Crystal  Space group  Case  Theory  Remark  Energy of formation [eV per atom]  expt.
HfMo2N2  Immm  -  DFT (LDA)  doubtful: it includes the strain energy of another functional's geometry  -0.98  -
Hg5SnSe4Te2  Pmm2  -  PET-OMAD-S (machine-learned potential)  -  -0.01  -
MnFe5Pd2  I4/mmm  -  DFT-PBEsol  -  0.14  -
Mn3CuPtNi7  Pmmm  -  hybrid DFT (HSE06)  doubtful  -0.30  -
BaHfPd2Sb2  P-3m1  -  MS-PBEl  -  -0.92  -
Sn3HgS4  P-43m  -  DFT (r2SCAN)  -  -0.09  -
RuCo7  Pmmm  -  SevenNet-0 (machine-learned potential)  -  0.06  -
NbAu2Zn  Fm-3m  -  vdW-DF2  -  -0.01  -
ordered ZrIn0.5Al0.375Ga0.125  I4/mmm  -  vdW-DF2  doubtful: it includes the strain energy of another functional's geometry  -0.23  -
CaCu2SiSe3Te  Cm  Cm order with 44% unlike pairs  DFT-PBEsol  -  -0.58  -
HfO2  Pbca  -  hybrid DFT (HSE06)  doubtful: it includes the strain energy of another functional's geometry  -3.73  HfO2 (phase not stated): formation enthalpy -3.87 eV/atom (298 K)
Al2In2NPAs2  Amm2  -  DFT (r2SCAN)  -  -0.43  -
YCuSTe  P21/c  -  PET-OMat-S (machine-learned potential)  -  -1.17  -
KFeSe2  C2/c  -  DFT-PBEsol  -  -0.70  -
NbFeSb  P63mc  -  SevenNet-0 (machine-learned potential)  -  -0.14  -
Co4PdMn  Cm  -  MACE-MPA-0 (machine-learned potential)  -  0.09  -
YCuO3  R-3c  -  DFT-PBEsol  -  -2.09  -
YSc2InP  P4/mmm  -  DFT (r2SCAN)  -  -0.88  -
ordered W0.5Mo0.5Pt  Cmmm  -  DFT-PBEsol  -  -0.25  -
MgHg3Se4  Pc  -  DFT-PBEsol  -  -0.44  -
RuAgF6  P-31c  -  DFT-PBEsol  -  -1.59  -
Au2CdGeS3Se  Cm  -  PBEsol+D3(BJ)  doubtful: it includes the strain energy of another functional's geometry  -0.17  -
ordered In0.25Ga0.75Sb0.5As0.5  P3m1  -  AM05  -  -0.15  -
UAs  Fm-3m  -  DFT (LDA)  -  -0.50  formation enthalpy -234.3 kJ/mol (298.15 K, National Bureau of Standards selected thermochemical value)